| crystal | symmetry | case | method | remark | V/N [A^3/atom] | experimental value |
|---|---|---|---|---|---|---|
| Zn2STe | R3m | - | PBE | - | 24.7 | - |
| SnSi3CGe3 | Cm | +3% biaxial strain in the (001) plane | PET-MAD-S 1.6 (machine-learned potential) | - | 20.4 | - |
| Sn₂SiGeO₈ | Pmmm | +2% biaxial strain in the (001) plane | PET-OMAD-S (machine-learned potential) | - | 10.8 | - |
| LaHg₂ | P6/mmm | - | PET-OMat-S (machine-learned potential) | - | 27.1 | volume = 25.83 Å³/atom (diffraction) |
| cerium monoxide | R3m | - | MACE-MPA-0 (machine-learned potential) | not the ground state; doubtful | 20.0 | - |
| Li₂BiNbO₆ | P4/m | - | SevenNet-l3i5 (machine-learned potential) | - | 12.6 | - |
| FeNi₂ | Cmcm | - | MACE-MPA-0 (machine-learned potential) | - | 11.3 | - |
| GaAlNAs | P3m1 | - | LDA | - | 16.2 | - |
| FeCoNi | P3m1 | +1.5% biaxial strain in the (0001) plane | PBE | - | 11.4 | - |
| V₃RuCo₂Si₃ | Imm2 | +2.4% biaxial strain in the (001) plane | CHGNet 0.3.0 (machine-learned potential) | - | 15.0 | - |
| SrIn₂As₂ | P6₃/mmc | -1.2% uniaxial strain along [11-20] | r2SCAN | - | 28.4 | - |
| rock-salt scandium nitride | - | - | PBEsol | - | 11.2 | volume = 10.94 Å³/atom (diffraction) |
| SiGe | P3m1 | - | PET-OMat-S (machine-learned potential) | - | 22.0 | - |
| C16 Zr2Ni | I4/mcm | - | PBE | - | 18.5 | volume = 18.47 Å³/atom (diffraction) |
| FeSeS | Pmn2₁ | +2.4% biaxial strain in the (100) plane | PBEsol | - | 15.0 | - |
| Al₄Ga₄Sb₅As₃ | P3m1 | - | PBE | - | 27.6 | - |
| GeSiO₄ | P2₁ | -3% uniaxial strain along [100] | PBEsol | - | 14.4 | - |
| Ba₂SnPbO₆ | P4/mmm | at 2.5 GPa | PBE+D3 | - | 15.2 | - |
| Gd₂CoNi₂Si₆ | P2/m | - | PBE+U | - | 16.2 | - |
| RuPd₂Ir₃Si₃ | Amm2 | - | PBEsol | - | 13.9 | - |
| TlAlAs2 | P4/mmm | at 1.5 GPa | PBEsol | - | 20.7 | - |
| BaAl₂PbO₆ | P4/mmm | - | r2SCAN+rVV10 | - | 11.0 | - |
| ZrTa₇C₈ | P2/m | at 7.5 GPa | PET-OMAD-S (machine-learned potential) | - | 10.9 | - |
| NiHg₄ | Im-3m | - | PBEsol | - | 21.8 | - |
| Zr₂GeSiO₈ | I-4 | - | PBEsol | - | 10.1 | - |
| SrCaTi₂O₆ | P4mm | - | PBEsol | - | 11.7 | - |
| roquesite (copper indium sulfide) | - | +2% biaxial strain in the (001) plane | PBE | - | 22.2 | unstrained CuInS2 (I-42d): volume = 21.22 Å³/atom (diffraction) |
| MgZnO2 | R3m | -1.2% biaxial strain in the (0001) plane | PBEsol+D3(BJ) | - | 11.5 | - |
| Nb₅MoC₃N₃ | P3m1 | -0.75% biaxial strain in the (0001) plane | r2SCAN | - | 10.7 | - |
| Zr₆TiGeO₁₆ | C2 | - | MACE-MPA-0 (machine-learned potential) | - | 11.5 | - |
| Ag₃Ni₃Sn₂ | P4mm | - | PBEsol | - | 15.2 | - |
| MgCd₂ZnSe₄ | Cm | - | r2SCAN | - | 26.6 | - |